BaSb2O6 (P-31m): theory against experiment

Volume. Calculations give 16.72 Å³/atom with PW91, 16.78 Å³/atom with revPBE, 15.64 Å³/atom with DFT (LDA), 15.64 Å³/atom with r2SCAN+rVV10, 15.75 Å³/atom with DFT-PBEsol, 16.28 Å³/atom with AM05, 15.77 Å³/atom with DFT-HSE06, 15.8 Å³/atom with TM, 15.76 Å³/atom with PBE0, 15.97 Å³/atom with LAK, 16.44 Å³/atom with MACE-MPA-0 (machine-learned potential), 16.33 Å³/atom with DFT-PBE, 17.24 Å³/atom with RPBE and 15.83 Å³/atom with DFT-r2SCAN. Measurements give 15.59 Å³/atom (294 K, diffraction).

Lattice constant c. Calculations give 5.802 Å with DFT-HSE06, 5.75 Å with DFT-PBEsol, 5.802 Å with DFT-r2SCAN and 5.841 Å with DFT-PBE. Measurements give 5.76 Å (294 K, diffraction).

Lattice constant a. Calculations give 5.322 Å with DFT-r2SCAN, 5.39 Å with DFT-PBE, 5.319 Å with DFT-HSE06 and 5.335 Å with DFT-PBEsol. Measurements give 5.3 Å (PbSb2O6 type) and 5.304 Å (lower of two quoted experimental values).